Benchmark for dhcp Pr (P63/mmc)

Debye temperature
- calculated, r²SCAN: 158 K
- measured: 152 K (compiled low-temperature limit)
- measured: 138 K (298 K, calorimetric)
- measured: 153 K (α, from elastic constants, value at 0 K)

Transverse speed of sound
- calculated, r²SCAN: 1.58 km/s
- measured: 1.437 km/s (293 K)

Poisson's ratio
- calculated, r²SCAN: 0.28
- measured: 0.305 (α)
- measured: 0.281 (dhcp, 300 K)

Volume
- calculated, r²SCAN: 36.57 Å³/atom
- measured: 34.56 Å³/atom (diffraction)

Young's modulus
- calculated, r²SCAN: 41 GPa
- measured: 35.9 GPa
- measured: 37.3 GPa (α-La type, 298 K)
- measured: 37.9 GPa